DFT results

Crystal	Space group	Functional	Average volume per atom [Å3/atom]	lab value
MgPtO3	C2/m	r2SCAN meta-GGA	12	-
hexagonal ScBe2	P6/mmm, #191	r2SCAN meta-GGA	14	-
hexagonal LuTaB4	P6/mmm, #191	r2SCAN meta-GGA	10	-
rhombohedral Pb2TiSnO6	R3, #146	r2SCAN meta-GGA	13	-
monoclinic MoB2O6	C2, #5	HSE06 hybrid DFT	16	-
tetragonal TaNb9O	P4/mmm, #123	r2SCAN meta-GGA	17	-
triclinic ordered Cs0.5Li0.5GaSBr2	P1, #1	HSE06 hybrid DFT	31	-
monoclinic Be2PN3	Cc, #9	HSE06 hybrid DFT	8	-
tetragonal ZnBiSb	P4_12_12, #92	r²SCAN+rVV10	33	-
Cs2In2Sb2I	Immm	r²SCAN+rVV10	41	-
trigonal LaY2Pt3Sb3	P3m1, #156	r2SCAN meta-GGA	25	-
orthorhombic V2RuSi	Ama2, #40	r2SCAN meta-GGA	13	-
orthorhombic Ba2CuO3	Immm, #71	r²SCAN+U	17	-
SrTiO3	R3c	r2SCAN meta-GGA	12	SrTiO3 (Pm-3m): volume = 11.91 Å³/atom (diffraction)
monoclinic yttrium oxyorthogermanate	C2/m, #12	r2SCAN meta-GGA	13	Y2GeO5 (C2/c): volume = 14.09 Å³/atom (300 K, diffraction)
monoclinic ordered K0.5Na2.5VOS3	P2_1/m, #11	HSE06 hybrid DFT	22	-
orthorhombic Ba3TiTe5	Imm2, #44	r²SCAN+rVV10	33	-
BiCdO2Br	Pnma	HSE06+D3	21	-
PbTiO3	R-3c	r2SCAN meta-GGA	12	PbTiO3 (P4mm): volume = 12.62 Å³/atom (298 K, diffraction)
SrPb2	P-3m1	optB86b-vdW	34	-
tetragonal NaZn2InTe4	I-42m, #121	HSE06 hybrid DFT	33	-
tetragonal Th5AlSi2	I4/mcm, #140	r2SCAN meta-GGA	27	-
tetragonal Ti9Sn4O26	P4_2/mnm, #136	B3LYP	11	-
Li5Ag2CuMg4Ge4Te16	P-4	r2SCAN meta-GGA	31	-